DFT results

PBE+U predicts that Ni2HfO4 (P21) has a volume per atom of 11.8 Å³/atom. GFN1-xTB (tight binding) predicts that orthorhombic Ge$_3$C$_2$ (Imm2) has a density of states within about 0.2 eV of the Fermi energy of 0.125 states/eV per atom. optB88-vdW gives trigonal TiAsCl (P3m1) ((0001) in-plane biaxial strain of +1%) an E$_{strain}$ of 1.570 meV per atom and an average of the two in-plane principal stresses (tension taken as positive) of 1.127 GPa. DFT-PBE gives tetragonal Sn$_2$RbCsCl$_6$ (P4/mmm) a theoretical band gap E$_g$ of 1.00 eV. HSE06@PBE predicts that AlBN2 (P3m1) (+1.5% biaxial strain in the (0001) plane) has a theoretical band gap E$_g$ of 5.74 eV. DFT-HSE06 predicts that a sheet of ZrS$_2$ (-0.75% uniaxial strain along the shortest lattice vector) has a theoretical direct gap E$_g$,dir of 2.462 eV. PET-MAD-S 1.6 (machine-learned potential) gives Cd3S2Se (P2/m) (-0.8% biaxial strain in the (001) plane) an E$_{strain}$ of 1.076 meV per atom and an average of the two in-plane principal stresses (tension taken as positive) of -1.028 GPa. DFT-PBEsol predicts that tetragonal Zr$_2$LaKO$_6$ (P4/mmm) has a conduction-band effective mass of 0.56 m₀. PET-MAD-S 1.6 (machine-learned potential) gives monoclinic Ga$_2$In$_4$Sb$_3$As$_3$ (Cm) a Debye temperature from elastic constants of 230.8 K. MACE-MPA-0 (machine-learned potential) predicts that SiO2 (Cc) has an enthalpy of formation of -2.98 eV per atom. Experiment gives it a formation enthalpy of -907.4 kJ/mol, or -3.135 eV/atom (298.15 K, assessed thermochemical data). MACE-MPA-0 (machine-learned potential) gives Y2MnCoPb2 (P-4m2) a lowest optical-branch frequency at the BZ center (negative for an imaginary mode) of 28.97 1/cm. rigid-ion Morse (force field) gives orthorhombic TiSi$_3$O$_8$ (Cmmm) a volume per atom of 8.9 Å³/atom.